Computed values

crystal  symmetry  case  theory  volume [Å^3/atom]  measured
tin silicide (Sn7Si)  P3m1  -0.75% biaxial strain in the (0001) plane  GGA-PBEsol  32.5  -
Cs2KSbI6  Fm-3m  -  PET-OMat-S (machine-learned potential)  53.0  -
CoNiAl2 intermetallic  P4/mmm  at 3 GPa  GGA-PBE  11.7  -
rhombohedral BiAlO3  R3c  -  GGA-PBEsol  11.0  -
SiGe  P6_3/mmc  -  r²SCAN  17.8  -
tin cadmium oxide (SnCdO2)  Cm  -  PBE+D3(BJ)  18.8  -
CsCl-type CsI  Pm-3m  -  PW91  50.4  volume 47.62 Å³/atom (diffraction)
lead hafnium titanium oxide (Pb2HfTiO6)  Pmm2  +1.5% uniaxial strain along [010]  GGA-PBE  14.0  -
lead zinc sulfide (PbZn3S4)  R3m  -  GGA-PBEsol  22.1  -
Zn4S3Se  P3m1  -  CHGNet 0.3.0 (machine-learned potential)  21.0  -
T′-La2PdO4  I4/mmm  -  GGA-PBEsol  14.5  volume 14.82 Å³/atom (diffraction)
TaTiCo6Al4  Pmm2  -1.5% biaxial strain in the (001) plane  PET-OMat-S (machine-learned potential)  12.3  -
zinc-blende AlP  F-43m  -  LDA  20.0  -
GeC  P3m1  -1.5% biaxial strain in the (0001) plane  GFN1-xTB (tight binding)  12.1  -
layered perovskite Ti3La2Li2O10  -  at 12 GPa  GGA-PBEsol  10.3  -
Al2GaB3N6  P3m1  -  WC  8.4  -